crystal & symmetry & case & functional & result & lab value \\
\hline
Mg4 S5 Zn1 & R3m, rhombohedral & uniaxial strain ε = -0.75% along [11$\bar{2}$0] & GW (G0W0 from r²SCAN) & theoretical smallest direct gap 4.453 eV & - \\
CS14 & R-3m & +3% biaxial strain in the (0001) plane & HSE06+D3 & theoretical smallest direct gap 3.776 eV; hole mass (harmonic mean over directions) 3.100 m_e; energy relative to the unstrained cell 1.311 meV/atom; mean in-plane stress, positive in tension 0.290 GPa & - \\
Ge2SnCl7F & Cm & - & rev-vdW-DF2 & theoretical smallest direct gap 1.766 eV & - \\
ThSnTe3 & P21/m & - & MS1 & theoretical smallest direct gap 0.832 eV & - \\
C10H6Cl2N2S2 & P-1 & - & DD-r²SCANH & theoretical smallest direct gap 4.809 eV & - \\
CaF2 & Fm-3m & - & DFT-PBEsol & theoretical smallest direct gap 7.508 eV & smallest direct gap 12.1 eV (far-UV reflectance) \\
Ca1 Ge2 S3 & P$\bar{3}$m1, trigonal & - & DFT-HSE06 & theoretical smallest direct gap 1.358 eV; shear modulus (Hill average) 45.44 GPa; Young's modulus (Hill average) 111.0 GPa; elastic constant C11 121.6 GPa; elastic constant C12 30.74 GPa; elastic constant C13 44.43 GPa & - \\
Al8PAs3Sb4 & C2 & -1.5% uniaxial strain along [010] & optB88-vdW & theoretical smallest direct gap 1.226 eV & - \\
Ga1 Mg1 N3 Si1 & Cc, monoclinic & ε$_{biax}$ = -1% in the (001) plane & DFT-HSE06 & theoretical smallest direct gap 5.276 eV; energy relative to the unstrained cell 2.973 meV/atom; mean in-plane stress, positive in tension -4.426 GPa & - \\
Mo1 O5 Sr2 & I4mm, tetragonal & in the Ba$_{2}$MoO$_{5}$ lattice & GW (G0W0 from HSE06) & theoretical smallest direct gap 5.441 eV & - \\
Ca2 O8 Sn1 Ti2 & C2/m, monoclinic & uniaxial strain ε = +3% along [001] & DD-RSH-CAM & theoretical smallest direct gap 6.505 eV & - \\
Ca2 F2 O3 Ti1 & P4/nmm, tetragonal & in the Sr$_{2}$TiO$_{3}$F$_{2}$ lattice & PBEsol0 & theoretical smallest direct gap 5.273 eV & - \\